KNaNiF4 (I4mm, No. 107) was studied in DFT-r2SCAN, where its net moment equals 0.29 μB/atom.
Within DFT-PBE, MnFe3Ni12 (P4/mmm, No. 123) ((001) biaxial strain, ε = +1.6%) is found to have a net moment of 1.21 μB/atom.
TaMnRuAl (F-43m) (-1.5% biaxial strain in the (001) plane) was studied in DFT-r2SCAN, where its net moment equals 0.25 μB/atom.
Within BLYP, a nanosheet of MoZrSe2Te2 is found to have a net moment of 0.33 μB/atom.
FeCoNi (P3m1) (+1.2% shear strain between [0001] and [1-100]) was studied in RPBE, where its net moment equals 1.63 μB/atom. In the lab, unstrained Fe0.3333Co0.3333Ni0.3333 (alloy, Fm-3m) shows a saturation moment per atom of 1.7 μB (5 K, SQUID magnetometry).
Within DFT (LDA), MnFePdNi5 (P4/mmm, No. 123) is found to have a net moment of 1.14 μB/atom.
CeAgSn (P6_3mc, No. 186) was studied in PBE+D3, where its net moment equals 0.33 μB/atom.
Within PW91, a nanosheet of vanadium ditelluride (VTe2) (remark: doubtful) is found to have a net moment of 0.29 μB/atom.
Within DFT-PBE, TiV2NbO8 (Cmm2, No. 35) (under +3% shear between [001] and [100]) is found to have a net moment of 0.25 μB/atom.
Within rSCAN, MnFePd6 (P4/mmm) (+1.5% biaxial strain in the (001) plane) is found to have a net moment of 1.14 μB/atom.
Within DFT-PBEsol, MnCoSn2 (Fm-3m, No. 225) (under biaxial strain of -2.4% in the (111) plane, other dimensions fixed) (remark: not the ground state) is found to have a net moment of 0.06 μB/atom.
Within WC, ScAu2NiO4 (P-3m1, No. 164) (remark: not the ground state) is found to have a net moment of 0.12 μB/atom.